SevenNet-0 (machine-learned potential) run on SrCd2As2 (strontium cadmium arsenide) (P-3m1, trigonal) finished: lowest optical phonon at the zone centre (negative if imaginary) = 51.34 cm⁻¹
rVV10 run on C4H12F4O2S2Sn2 (P-1, triclinic), at 4.5 GPa finished: lowest optical phonon at the zone centre (negative if imaginary) = 66.31 cm⁻¹
GGA-PBEsol run on K2Ga2As3 (potassium gallium arsenide) (P21/c, monoclinic) finished: lowest optical phonon at the zone centre (negative if imaginary) = 27.41 cm⁻¹
r²SCAN run on intermetallic Mn13CoIr2 (P4/mmm, tetragonal) (remark: doubtful: it relaxed to a cell whose proportions differ from the given one's by over 8%) finished: lowest optical phonon at the zone centre (negative if imaginary) = 37.50 cm⁻¹
EAM (force field) run on TiPd2Ag4 (C2/m) (remark: doubtful: it relaxed to a cell whose proportions differ from the given one's by over 8%) finished: lowest optical phonon at the zone centre (negative if imaginary) = 83.90 cm⁻¹
rVV10 run on carbon diselenide (CSe2) (P42/mnm, tetragonal), at 3 GPa finished: lowest optical phonon at the zone centre (negative if imaginary) = 55.72 cm⁻¹
HSE run on intermetallic TaW6Al (R-3m, rhombohedral) finished: lowest optical phonon at the zone centre (negative if imaginary) = 113.6 cm⁻¹
PET-OMat-S (machine-learned potential) run on IrPt4Al5 (P4/mmm) finished: lowest optical phonon at the zone centre (negative if imaginary) = 37.86 cm⁻¹
GGA-PBEsol run on UAsTe (P4/nmm, tetragonal) finished: lowest optical phonon at the zone centre (negative if imaginary) = 55.44 cm⁻¹
PET-OMat-S (machine-learned potential) run on Lu6TeSSe (Cm) finished: lowest optical phonon at the zone centre (negative if imaginary) = 41.77 cm⁻¹
r²SCAN run on K3BrI2 (Imm2, orthorhombic) finished: lowest optical phonon at the zone centre (negative if imaginary) = 16.54 cm⁻¹
MACE-MPA-0 (machine-learned potential) run on Ca2LuCo7P3 (calcium lutetium cobalt phosphide) (I-4m2, tetragonal) finished: lowest optical phonon at the zone centre (negative if imaginary) = 63.78 cm⁻¹
MACE-MPA-0 (machine-learned potential) run on BaSrAl4Te4Se4 (C222) finished: lowest optical phonon at the zone centre (negative if imaginary) = 14.65 cm⁻¹
PET-OMAD-S (machine-learned potential) run on LiSnNO (Pmmn, orthorhombic) finished: lowest optical phonon at the zone centre (negative if imaginary) = 113.0 cm⁻¹
MACE-MPA-0 (machine-learned potential) run on WRh2 (I4/mmm) finished: lowest optical phonon at the zone centre (negative if imaginary) = 118.2 cm⁻¹
GGA-PBEsol run on wolframite-type magnesium tungstate, +0.75% [100] uniaxial strain finished: lowest optical phonon at the zone centre (negative if imaginary) = 100.2 cm⁻¹, mean electronic relative permittivity = 4.419, long-wavelength refractive index (mean over directions) = 2.102; vs experiment: unstrained MgWO4 (P2/c): refractive index = 2.0478 (at 633 nm, middle principal value, prism coupler)
MACE-MPA-0 (machine-learned potential) run on WSi4C5 (R3m, rhombohedral) finished: lowest optical phonon at the zone centre (negative if imaginary) = 92.69 cm⁻¹
GGA-PBEsol run on Mn2FeGe (manganese iron germanide) (P4/mmm, tetragonal) finished: lowest optical phonon at the zone centre (negative if imaginary) = 197.4 cm⁻¹
GGA-PBEsol run on intermetallic Zr3Pt (Cmcm, orthorhombic) finished: lowest optical phonon at the zone centre (negative if imaginary) = 66.76 cm⁻¹
EAM (force field) run on intermetallic CoCu4Al2 (I4mm, tetragonal) finished: lowest optical phonon at the zone centre (negative if imaginary) = 72.73 cm⁻¹
PET-OMat-S (machine-learned potential) run on intermetallic MgScGa6 (P4/mmm, tetragonal) finished: lowest optical phonon at the zone centre (negative if imaginary) = 65.13 cm⁻¹
MACE-MPA-0 (machine-learned potential) run on Mg4Sc5Ni (P4/mmm) finished: lowest optical phonon at the zone centre (negative if imaginary) = 53.51 cm⁻¹
GGA-PBEsol run on Ti2N2Se (P63/mmc) finished: lowest optical phonon at the zone centre (negative if imaginary) = 84.51 cm⁻¹
PET-OMat-S (machine-learned potential) run on FeNi2Co2Pt4 (Cm) finished: lowest optical phonon at the zone centre (negative if imaginary) = 79.71 cm⁻¹
PET-MAD-S 1.6 (machine-learned potential) run on intermetallic IrCu3Al3 (R3m, rhombohedral) finished: lowest optical phonon at the zone centre (negative if imaginary) = 58.14 cm⁻¹
MACE-MPA-0+D3(BJ) (machine-learned potential) run on Cd2Hg3ZnS6 (Cm) finished: lowest optical phonon at the zone centre (negative if imaginary) = 19.22 cm⁻¹
MACE-MPA-0 (machine-learned potential) run on NaAg3HfS4 (sodium silver hafnium sulfide) (P-43m, cubic) finished: lowest optical phonon at the zone centre (negative if imaginary) = 36.81 cm⁻¹
PET-OMat-S (machine-learned potential) run on Ag3TeSe3Br (R3m) finished: lowest optical phonon at the zone centre (negative if imaginary) = 26.62 cm⁻¹
GGA-PBEsol run on intermetallic UIn (P4/mmm, tetragonal) finished: lowest optical phonon at the zone centre (negative if imaginary) = 89.85 cm⁻¹
MACE-MPA-0 (machine-learned potential) run on intermetallic Sr2NiAg (P63/mmc, hexagonal) finished: lowest optical phonon at the zone centre (negative if imaginary) = 19.26 cm⁻¹
PET-OMAD-S+D3(BJ) (machine-learned potential) run on Ba2Sr2SnGeS8 (Pm, monoclinic) finished: lowest optical phonon at the zone centre (negative if imaginary) = -45.00 cm⁻¹
PET-OMat-S (machine-learned potential) run on SnSiC4As8 (P-43m, cubic) finished: lowest optical phonon at the zone centre (negative if imaginary) = -221.4 cm⁻¹